## rhombohedral Li3Fe3PdO8 (R-3m, no. 166), +0.8% (0001) biaxial strain
AM05+U results
theoretical energy gap: 1.3 eV

## CuPt-ordered In0.5Ga0.5Sb (R3m, no. 160), +2.4% (0001) biaxial strain
PET-OMat-S (machine-learned potential) results
wavenumber of the lowest-lying optical phonon at the Brillouin zone centre (negative if imaginary): 31.87 cm^-1

## tetragonal GeBi2Te4 (I-4m2, no. 119)
GGA-PBE results
a: 6.230 Å
unit cell dimension c: 12.26 Å
mass per unit volume: 6.984 g/cc
average nearest-neighbour interatomic distance: 3.055 Å
experiment: GeBi2Te4 (hexagonal, R-3m): density = 7.54 g/cm³ (experimental density)

## SrAl2SnO6 (I-42m)
PET-MAD-S 1.6 (machine-learned potential) results
cell volume per atom: 10 Å^3/atom

## NiAs-type MoN (P63/mmc)
DFT-LDA results
density of states within about 0.2 eV of the Fermi energy: 0.480 states/eV per atom
average vF: 6.858 10⁵ m/s

## rhombohedral GaAsP2Se6 (R3, no. 146)
r2SCAN+rVV10 results
theoretical energy gap: 0.7 eV

## orthorhombic Pb2HgSe2Te (Immm, no. 71)
GGA-PBE results
cell volume per atom: 30 Å^3/atom

## γ-titanium aluminide (P4/mmm, no. 123)
GGA-PBEsol results
density of states within about 0.2 eV of the Fermi energy: 0.928 states/eV per atom
average vF: 3.608 10⁵ m/s
G_Hill: 72.23 GPa
Hill Young's modulus EH: 180.6 GPa
stiffness matrix element C11: 207.9 GPa
stiffness matrix element C12: 63.33 GPa
experiment: TiAl (L1_0, P4/mmm): Young's modulus = 173 GPa (298 K); TiAl (γ, P4/mmm): shear modulus = 70.1 GPa

## Ru2Cl3Br3 (Amm2)
rev-vdW-DF2 results
density of states within about 0.2 eV of the Fermi energy: 0.721 states/eV per atom

## Fe2PtNi (Cmmm)
WC results
magnetic moment: 1.6 μ_B/atom

## γ-silicon nitride (Fd-3m, no. 227), -0.5% (001) biaxial strain
CHGNet 0.3.0 (machine-learned potential) results
cell volume per atom: 8 Å^3/atom
experiment: unstrained Si3N4 (P63/m): volume = 10.39 Å³/atom (200 K, diffraction)

## orthorhombic ordered Sn0.75Ge0.25O2 (Immm, no. 71), +0.5% (100) biaxial strain
rigid-ion Morse (force field) results
cell volume per atom: 11 Å^3/atom

## rhombohedral CuAlTi2O6 (R3, no. 146), uniaxial [1-100] strain of -3%
PBE+rVV10L results
theoretical min. direct gap: 0.999 eV

## monoclinic InGa2N3 (Cm, no. 8), uniaxial [010] strain of -2%
GGA-PBEsol results
elastic strain energy: 3.721 meV atom⁻¹
uniaxial tensile stress (negative in compression): -4.676 GPa

## NiZrF6 (Fm-3m)
B3LYP results
theoretical energy gap: 6.0 eV

## orthorhombic BaSrCuO3 (Imm2, no. 44), -2% (001) biaxial strain
GGA-PBE results
cell volume per atom: 16 Å^3/atom

## rhombohedral ScInGa2O6 (R3, no. 146)
SevenNet-0 (machine-learned potential) results
E_form: -2.2 eV atom⁻¹

## cubic CaTi2GeO6 (Fm-3m, no. 225), at 9 GPa
optB88-vdW results
theoretical energy gap: 2.1 eV

## monoclinic Fe9CoPtPd (Pm, no. 6), uniaxial [001] strain of -0.8%
PET-OMat-S (machine-learned potential) results
cell volume per atom: 13 Å^3/atom

## 1T-WTe2 (P-3m1)
r2SCAN meta-GGA results
D(EF): 0.305 states/eV per atom
average vF: 3.674 10⁵ m/s

## wurtzite silicon carbide
PET-OMat-S (machine-learned potential) results
cell volume per atom: 11 Å^3/atom
experiment: volume = 10.34 Å³/atom (diffraction)

## monoclinic AlPO4 (aluminum orthophosphate) (P21, no. 4), -3% (010) biaxial strain
GGA-PBE results
theoretical energy gap: 5.5 eV
experiment: unstrained AlPO4 (phase not stated): optical gap = 8.1 eV

## orthorhombic Ag2S (silver(I) sulfide) (Cmcm, no. 63), -1.5% (001) biaxial strain
DFT-LDA results
elastic strain energy: 3.075 meV atom⁻¹
mean in-plane stress σ∥ (positive = tensile): -1.859 GPa

## hexagonal close-packed yttrium, at 6 GPa
MEAM (force field) results
cell volume per atom: 30 Å^3/atom
experiment: Y (P63/mmc) at ambient pressure: volume = 33.01 Å³/atom (diffraction)